Computed values

Compound & Space group & Case & Method & Remark & Result & experiment \\
\hline
Ga$_2$Al$_2$N$_3$As & P3m1, #156 & - & LDA & - & theoretical electronic band gap 0.00 eV & - \\
PdNbSi & P$\bar{6}$2m, #189 & - & HSE06 & - & theoretical electronic band gap 0.00 eV & - \\
Zn$_3$AuCa$_2$ & R$\bar{3}$m, #166 & - & LDA & - & ΔE$_f$ -0.44 eV/atom & - \\
AuTi$_3$ & P4/mmm, #123 & under biaxial strain of +1% in the (001) plane & HSE06 & without LO-TO splitting & highest phonon wavenumber at q = 0 (without LO–TO splitting) 263 1/cm & - \\
Al$_3$GaN$_2$P$_2$ & P3m1, #156 & under biaxial strain of +4.5% in the (0001) plane & vdW-DF2 & - & strain energy per atom 37.91 meV/atom; mean biaxial stress (tension positive) 7.621 GPa & - \\
HfY$_2$P$_3$ & I4/mmm, #139 & - & HSE06 & - & volume 20.8 Å3/atom & - \\
TlCu$_2$BSe$_4$ & I$\bar{4}$, #82 & - & r²SCAN & without LO-TO splitting & highest phonon wavenumber at q = 0 (without LO–TO splitting) 509 1/cm & - \\
CaO & - & [110]–[001] shear strain: +3.6% & r²SCAN & - & static dielectric constant 14.1 & unstrained CaO (Fm-3m): static permittivity = 11.1 (infrared dielectric response) \\
CuWNi$_2$ & P4/mmm, #123 & - & SCAN & - & ΔE$_f$ 0.04 eV/atom & - \\
Sb$_2$S$_2$Se & R$\bar{3}$m, #166 & at a pressure of 4.5 GPa & optPBE-vdW & without LO-TO splitting & highest phonon wavenumber at q = 0 (without LO–TO splitting) 285 1/cm & - \\
CaS$_3$ & Aea2, #41 & - & LDA & - & theoretical electronic band gap 0.59 eV & - \\
ordered Ge$_{0.125}$Si$_{0.875}$ & Cm, #8 & constrained to the SnSi$_7$ lattice & optB88-vdW & - & theoretical minimum direct band gap 1.124 eV & - \\
D0c AlPt$_3$ & - & - & HSE06 & - & density of states within about 0.4 eV of the Fermi energy 0.389 states/eV per atom & - \\
Au$_2$CaSi$_2$ & I4/mmm, #139 & constrained to the CaAu$_2$Ge$_2$ lattice & HISS & - & theoretical electronic band gap 0.00 eV & - \\
Cr$_2$CSn & P6$_3$/mmc, #194 & - & MS1 & - & net spin moment 0.67 Bohr magnetons per atom & - \\
Fe$_5$Ge & P$\bar{3}$m1, #164 & - & HSE06 & - & elastic stiffness coefficient c$_{13}$ 64.12 GPa; elastic stiffness coefficient c$_{33}$ 318.0 GPa; elastic stiffness coefficient c$_{44}$ 47.00 GPa; largest single-site spin moment (m$_{max}$) 3.059 μB; Poisson's ratio ν$_H$ in the Hill approximation 0.307; longitudinal wave speed c$_L$ in a polycrystal 5.515 km s⁻¹ & - \\
SnCaS$_2$ & P4/mmm, #123 & - & r²SCAN & - & incompressibility 60 GPa & - \\
B3 ZnO & - & under biaxial strain of -1.6% in the (110) plane & vdW-DF2 & - & strain energy per atom 3.904 meV/atom; mean biaxial stress (tension positive) -3.238 GPa & - \\
AlAgAu$_2$ & Immm, #71 & - & BEEF-vdW & doubtful: it relaxed to a cell whose proportions differ from the given one's by over 8% & ΔE$_f$ -0.15 eV/atom & - \\
Sn$_3$WHf$_2$ & R$\bar{3}$m, #166 & - & HSE06 & - & volume 20.9 Å3/atom & - \\
Ir$_3$BaB$_2$ & P6/mmm, #191 & - & LDA & - & density of states within about 0.2 eV of the Fermi energy 0.204 states/eV per atom & - \\
ScRbSe$_2$ & R$\bar{3}$m, #166 & - & LDA & - & direction-averaged hole mass m$_h$ (harmonic mean) 0.346 m0; polycrystalline shear modulus in the Voigt-Reuss-Hill approximation 29.28 GPa; aggregate Young's modulus Y (VRH) 73.13 GPa; elastic stiffness coefficient c$_{11}$ 86.89 GPa; elastic stiffness coefficient c$_{12}$ 25.12 GPa & - \\
Sn$_3$S$_2$Se$_4$ & Cm, #8 & - & DD-r2SCANH & - & theoretical minimum direct band gap 1.698 eV & - \\
Cs$_2$SF$_4$Cl$_2$ & I4/m, #87 & - & r²SCAN & - & ΔE$_f$ -1.89 eV/atom & - \\